[r2SCAN meta-GGA] PaPt3 in P63/mmc, (0001) surface: adsorption energy of H by r2SCAN = -0.28 eV, adsorption energy of S by r2SCAN = -1.56 eV, adsorption energy of H less that of S by r2SCAN = 1.28 eV
[r2SCAN meta-GGA] TiTa3Nb2 (010) surface in #65: surface energy = 2.3 J/m2
[r2SCAN meta-GGA] LiZnSb in F-43m, (211) surface: surface energy = 0.6 J/m2
[RPBE] Mn3Co4Ga (110) surface in #229: adsorption energy of whole N2 in RPBE = -0.40 eV
[r2SCANh] InSbTe3 in #160: net magnetic moment = 0.0 μB/atom
[r2SCAN+rVV10] NiAs-type PtBi in P63/mmc: mean energy of a set of vacancies = 1.16 eV
[r2SCAN+D4] Sb2OS2 in #129: volume = 20 Å³/atom; vs expt.: Sb2OS2 (P-1): volume = 21.36 Å³/atom (diffraction)
[r2SCAN meta-GGA] Heusler Fe2MnSi (100) surface: surface energy = 2.2 J/m2